Calculated properties

* GdYIr3Ga [R3m]: PBEsol+U density of states within about 0.4 eV of the Fermi level 0.621 states/eV per atom, spin polarisation near the Fermi level 3.52 %, largest spin moment on one atom 6.917 μB
* BaB2GeO6 [R-3]: PBEsol lowest optical phonon at the zone centre (negative if imaginary) 99.94 cm⁻¹, mean electronic relative permittivity 3.353, long-wavelength refractive index (mean over directions) 1.831, birefringence (extraordinary less ordinary index) -0.111
* Ti2RuZn [P4/mmm]: PBEsol resistivity times mean free path, ρλ (mean over directions) 20.54 10⁻¹⁶ Ω m², resistivity times mean free path, ρλ (in the basal plane) 22.12 10⁻¹⁶ Ω m², resistivity times mean free path, ρλ (along c) 17.99 10⁻¹⁶ Ω m², Poisson's ratio (Hill average) 0.293, longitudinal speed of sound in a polycrystal 6.080 km/s, transverse speed of sound in a polycrystal 3.290 km/s
* NaLaHfO4 [P4/nmm]: r2SCAN+D3(BJ) volume 15 Å³ per atom
* hexagonal LiO, uniaxial strain ε = -1.5% along [11-20]: PBEsol volume 8 Å³ per atom; vs experiment: unstrained LiO (P63/mmc): volume 8.37 Å³/atom (diffraction)
* MgTlP [P4/nmm]: PET-OMAD-S (machine-learned potential) lowest optical phonon at the zone centre (negative if imaginary) 46.64 cm⁻¹
* HfZr2O6 [P-31m]: r2SCANh computed band gap 4.7 eV
* WAl2 [Cmcm]: PBEsol (remark: without LO-TO splitting) highest zone-center phonon 422 cm⁻¹
* LaCuO3 [R-3c], +2.4% uniaxial strain along [0001]: PBEsol density of states within about 0.2 eV of the Fermi level 0.276 states/eV per atom, energy relative to the unstrained cell 3.841 meV/atom, uniaxial stress, positive in tension 4.498 GPa
* InAlGa2TeSe3 [Cm], +1.6% biaxial strain in the (100) plane: HSE06+D3(BJ) computed smallest direct gap 1.122 eV, energy relative to the unstrained cell 4.192 meV/atom, mean in-plane stress, positive in tension 1.567 GPa
* HfSn2O6 [P-31m], uniaxial strain ε = -1.2% along [0001]: r2SCAN lowest optical phonon at the zone centre (negative if imaginary) 103.5 cm⁻¹, mean electronic relative permittivity 4.215, long-wavelength refractive index (mean over directions) 2.053, birefringence (extraordinary less ordinary index) -0.081
* WRu [R3], on the lattice of WMo: r2SCAN computed band gap 0.0 eV; vs experiment: unstrained WRu (phase not stated): band gap 0 eV (a metal, no gap)